Calculated properties

| Compound | Symmetry | Case | measured | Method | Remark | Volume [Å³/atom] |
|---|---|---|---|---|---|---|
| Pb4SnSe2Te3 | R-3m | +2.25% biaxial strain in the (0001) plane | - | PBEsol | - | 31.5 |
| Ge₇Si₂C | No. 160 | at 6 GPa | - | PET-MAD-S 1.6 (machine-learned potential) | - | 18.7 |
| ZnPb₄S₄Se | No. 1 | - | - | r2SCAN | - | 26.2 |
| RhPd₈ | No. 139 | +0.75% biaxial strain in the (001) plane | - | r2SCAN | - | 14.9 |
| BePb3S2Se2 | R3m | - | - | r2SCAN | - | 29.9 |
| ordered Cs₂AuSb₀.₅P₀.₅ | No. 38 | - | - | TM | - | 36.7 |
| Ag₂PdO₂ | No. 71 | +2% biaxial strain in the (010) plane | unstrained Ag2PdO2 (Immm): volume 13.56 Å³/atom (diffraction) | LDA | - | 13.1 |
| NaCuSe | No. 67 | -2% biaxial strain in the (001) plane | unstrained NaCuSe (P4/nmm): volume 19.11 Å³/atom (diffraction) | r2SCAN | doubtful: it relaxed to a cell whose proportions differ from the given one's by over 8% | 24.6 |
| Lu₅CSe₄ | No. 87 | - | - | mBEEF | - | 20.6 |
| tetragonal indium monotelluride | No. 140 | -2.4% biaxial strain in the (100) plane | unstrained InTe (Fm-3m): volume 29.22 Å³/atom (diffraction) | PET-OMat-S (machine-learned potential) | - | 32.8 |
| Li₂CdGe | No. 225 | - | - | r2SCAN | - | 16.4 |
| C₁₈H₁₂IN₃O₃ | No. 2 | - | - | HSE06+D3 | - | 10.8 |